formula, symmetry, system, functional, remark, volume [Å3/atom], measured
Pb2HfTiO6, Pmm2, +2.4% biaxial strain in the (001) plane, PBE, -, 14.1, -
trirutile-type MgTa2O6, -, -, PBEsol, -, 11.4, volume = 11.38 Å³/atom (diffraction)
rutile SnO2, "P42/mnm, tetragonal", -0.8% strain applied along the [001] axis, optB88-vdW, -, 12.9, unstrained SnO2 (P42/mnm): volume = 11.91 Å³/atom (diffraction)
YLaAl2O6, P-3m1, -, MACE-MPA-0 (machine-learned potential), -, 12.9, -
Ti3P2Te3, "P-62m, hexagonal", -, PET-OMAD-S (machine-learned potential), -, 19.5, -
hcp Mg, P63/mmc, at 1.5 GPa, PBE, -, 22.0, Mg (P63/mmc) at ambient pressure: volume = 23.24 Å³/atom (diffraction)
Ni, "I4/mmm, tetragonal", -, PBEsol, -, 10.5, "Ni (Fm-3m): volume = 10.94 Å³/atom (293 K, diffraction)"
Y2Zr2O5Se2, "I4/mmm, tetragonal", pressurized to 4 GPa, r2SCAN, -, 16.9, -
ScAlO3, R32, +0.75% biaxial strain in the (10-10) plane, PBE, -, 10.4, "unstrained ScAlO3 (Pnma): volume = 9.30 Å³/atom (283 K, diffraction)"
V2TaTiC4, "P2/c, monoclinic", +1.5% equibiaxial strain in (100), GFN1-xTB (tight binding), doubtful: it relaxed to a cell whose proportions differ from the given one's by over 8%, 8.4, -
KScRu2O6, "Amm2, orthorhombic", -, SevenNet-0 (machine-learned potential), -, 12.5, -
Ti2C, "Fd-3m, cubic", +1% equibiaxial strain in (001), GFN1-xTB (tight binding), -, 12.8, -
Ti2AlN, P63/mmc, -, PBEsol, -, 12.9, -
Ho3Tb5Ni2Tl2, "F-43m, cubic", -, PBE, -, 26.2, -
LiPt6Mg, "P4/mmm, tetragonal", -, PET-OMAD-S (machine-learned potential), -, 14.5, -
In2GaAlP4, Cm, -, PBEsol, -, 22.7, -
Ti10Co3Sb3, "P-62m, hexagonal", -, PBE, -, 16.6, -
AlB3As4, "Imm2, orthorhombic", -, PET-MAD-S 1.6+D3(BJ) (machine-learned potential), doubtful: it relaxed to a cell whose proportions differ from the given one's by over 8%, 20.7, -
Sr2HfTiO6, P4/mmm, +0.5% uniaxial strain along [110], PBEsol, -, 12.9, -
ordered ZnS0.4Te0.6, "R3m, rhombohedral", -1.5% strain applied along the [1-100] axis, Stillinger-Weber (force field), -, 24.9, -
AuInSSe, "R3m, rhombohedral", -, PBE+D3(BJ), -, 25.7, -
Cs2LiGaH4F2, "C2/m, monoclinic", +2% strain applied along the [001] axis, PET-MAD-S 1.6 (machine-learned potential), -, 17.0, -
HfZrNbN3, "Imm2, orthorhombic", +1.6% equibiaxial strain in (001), rev-vdW-DF2, -, 11.6, -
ordered TiSi0.5Sn0.5, "Pmmm, orthorhombic", -, PBEsol, -, 16.6, -
TaSiC2, "P63mc, hexagonal", -, PBEsol, -, 12.2, -
CoNi4Si10, "R-3m, rhombohedral", -, MACE-MPA-0 (machine-learned potential), -, 13.3, -
FeNi, R-3m, -, AM05, -, 10.7, FeNi (P4/mmm): volume = 11.49 Å³/atom (diffraction)
WSeTe, "P-6m2, hexagonal", -, PBE+D3(BJ), -, 22.0, -
Zr3PtSi4, "Pm, monoclinic", -, PBEsol, -, 16.9, -
HfZr2S6, "P-3m1, trigonal", -, PET-MAD-S 1.6+D3(BJ) (machine-learned potential), -, 22.6, -
Nb3Br8, "R-3m, rhombohedral", -1% equibiaxial strain in (0001), LDA, -, 23.9, unstrained Nb3Br8 (R-3m): volume = 25.64 Å³/atom (diffraction)
ordered In0.8Ga0.2Bi, "R3m, rhombohedral", -, PBE, -, 38.9, -